Computed values

[r²SCAN] rhombohedral SrBa3O4 [R-3m]: magnetic moment = 0.00 μB per atom
[r2SCAN+rVV10] BeNiF6 [Pbca]: cell volume per atom = 12.0 A^3/atom
[HSE] tetragonal LaNaSiSe4 [I-4]: calculated energy band gap = 2.14 eV
[HSE] trigonal CdPbTeO6 [P312]: calculated smallest direct gap = 2.59 eV
[r²SCAN] monoclinic LuGdLa2O6 [P21/c] (remark: the magnetic order is undecided): maximum magnetic moment on an individual atom = 6.84 μB, magnetisation μ0M = 0.54 T, energy by which FM order is favored over the best competing order = 0.0 meV per magnetic atom
[r²SCAN] TbNiC2 [Amm2]: cell volume per atom = 12.2 A^3/atom
[VASP (PBEsol)] Pd Σ5(210) STGB with Y segregation: interfacial energy of the grain boundary = 0.678 J/m^2, embrittlement potency = -0.382 eV per solute, segregation energy for the most loosely bound solute = -0.788 eV, excess free volume per unit boundary area = 0.898 angstrom
[r²SCAN] hexagonal In3AuPt2Mg3 [P-62m]: magnetic moment = 0.00 μB per atom
[the study of a defect (r2SCAN+rVV10, against HSE06's band edges)] monoclinic NaAsSe2 [Cc], H_i center: defect formation energy (DFE) with EF at the center of the band gap, under defect-favoring growth conditions = 1.23 eV
[our DFT code (r2SCAN)] CuGaO2 grown in a hydrogen ambient (10^−1 bar, 410 °C, anion share 0.62, Cu share 1) with Mg at a doping level of 10^20.53 cm⁻³ and given a post-growth anneal at 410 °C (remark: hydrogen from H2 or its compound with the anion, whichever gives it the lower chemical potential): chemical potential excess over saturation = -0.371 eV
[HSE06+D3] monoclinic Nb2TeSe2O13 [C2]: cell volume per atom = 14.0 A^3/atom
[r²SCAN] monoclinic Ir3YB2(10-1) slab [C2/m]: vacuum work function = 4.13 eV
[HSE] Pb3Cu2Si2S8 [C2]: calculated smallest direct gap = 2.28 eV
[r2SCAN+U] cubic perovskite strontium cobaltite: cell volume per atom = 11.2 A^3/atom; vs expt.: volume = 11.23 Å³/atom (diffraction)
[r²SCAN] LiTb3MgNi3 [Cm]: cell volume per atom = 20.6 A^3/atom
[r²SCAN] Ti4N5 [C2/m]: magnetic moment = 0.00 μB per atom
[GGA-PBE] orthorhombic zirconium pentatelluride [Cmcm]: ρ = 5.41 g/cm³, decomposition energy ΔEd (compound minus competing phases) = -43 meV atom⁻¹, crystal binding energy relative to isolated atoms = 3.56 eV per atom, total DOS at the Fermi energy = 0.03 per eV per atom; vs expt.: density = 6.079 g/cm³ (298 K, pycnometry)
[r²SCAN] LaRu2Ge2 [I4/mmm], (001) surface, another cut: surface energy per unit area = 1.28 J/m^2
[HSE] monoclinic BiCuK6O2 [C2/m]: calculated smallest direct gap = 1.19 eV
[BEEF-vdW] monoclinic AlRu2Lu2 [C2/c]: ρ = 9.73 g/cm³, total DOS at the Fermi energy = 0.76 per eV per atom
[the study of a defect (r2SCAN+rVV10, against HSE06's band edges)] orthorhombic Zn4SiTe6 [C222], H_i center: defect formation energy (DFE) with EF at the center of the band gap, under defect-favoring growth conditions = 1.74 eV, formation energy of H_i⁺ at the VBM = 0.86 eV
[r2SCAN+U] rhombohedral tricobalt tellurate [R3]: cell volume per atom = 10.8 A^3/atom; vs expt.: Co3TeO6 (C2/c): volume = 11.28 Å³/atom (292 K, diffraction)
[GGA-PBE] hexagonal Zn2Th(10-12) slab [P6/mmm]: surface energy per unit area = 1.19 J/m^2
[r2SCAN+rVV10] Ba2SnP2 [Pnma]: ΔHf = -0.97 eV per atom